Simulation summary

- rhombohedral HfTiWC2 (hafnium titanium tungsten carbide) in No. 160: HSE06 calculated bandgap 0.00 eV
- monoclinic ordered Al0.25Ga0.75P0.5Sb0.5 in No. 5: r²SCAN unit cell dimension a 12.89 angstrom, lattice parameter b 5.805 angstrom, unit cell dimension c 5.803 angstrom, volumetric mass density 4.637 g/cm3, average nearest-neighbour interatomic distance 2.448 angstrom, β (conventional cell) 116.7 deg
- tetragonal Zr-Tl compound Zr2Tl in No. 139: MACE-MPA-0 (machine-learned potential) formation energy -0.08 eV atom⁻¹
- hexagonal Sc-Nb-Zn compound ScNb2Zn6 in No. 191: PBEsol average volume per atom 15.4 Å^3/atom
- inverse Heusler CoFe2Si in No. 216, +0.75% equibiaxial strain in (001): PET-OMat-S (machine-learned potential) strain energy 1.080 meV per atom, mean in-plane stress σ∥ (positive = tensile) 2.069 GPa
- tetragonal Ca4GeS5 in No. 79: v2-sregTM reciprocal of the direction-averaged inverse hole effective mass 0.640 m_e
- Ca2SSe in R-3m, -0.75% biaxial strain in the (0001) plane: r2SCANh calculated bandgap 3.12 eV
- monoclinic Zr2RuGe (zirconium ruthenium germanide) in No. 11, fixed Zr2CoGe cell: HSE06 (remark: without LO-TO splitting) highest phonon wavenumber at q = 0 (without LO–TO splitting) 266 cm^-1
- tetragonal Na2TlNbO4 (sodium thallium niobium oxide) in No. 121: GAM average volume per atom 17.8 Å^3/atom
- MnCo2Al3 in P4/mmm: PET-OMat-S (machine-learned potential) (remark: without LO-TO splitting) highest phonon wavenumber at q = 0 (without LO–TO splitting) 389 cm^-1
- rhombohedral ordered Zn0.25Hg0.75Se0.25Te0.75 in No. 160: PET-MAD-S 1.6 (machine-learned potential) average volume per atom 32.1 Å^3/atom
- tetragonal Ta-Ag-Ni-Cu compound TaAgNiCu in No. 119: MACE-MPA-0 (machine-learned potential) formation energy 0.20 eV atom⁻¹
- tetragonal CaRuSi2 (calcium ruthenium silicide) in No. 123: HSE06 softest optical mode frequency at q = 0 (negative if unstable) 94.15 cm^-1
- hexagonal SrLiAs (strontium lithium arsenide) in No. 194: r²SCAN softest optical mode frequency at q = 0 (negative if unstable) 91.29 cm^-1
- orthorhombic In (indium) in No. 63: PET-OMAD-S (machine-learned potential) (remark: doubtful: it relaxed to a cell whose proportions differ from the given one's by over 8%) average volume per atom 25.7 Å^3/atom; vs experimental value: In (I4/mmm): volume = 25.49 Å³/atom (diffraction)
- rhombohedral ordered In0.4Al0.6As0.4Sb0.6 in No. 160, -4.5% equibiaxial strain in (0001): r²SCAN softest optical mode frequency at q = 0 (negative if unstable) 33.84 cm^-1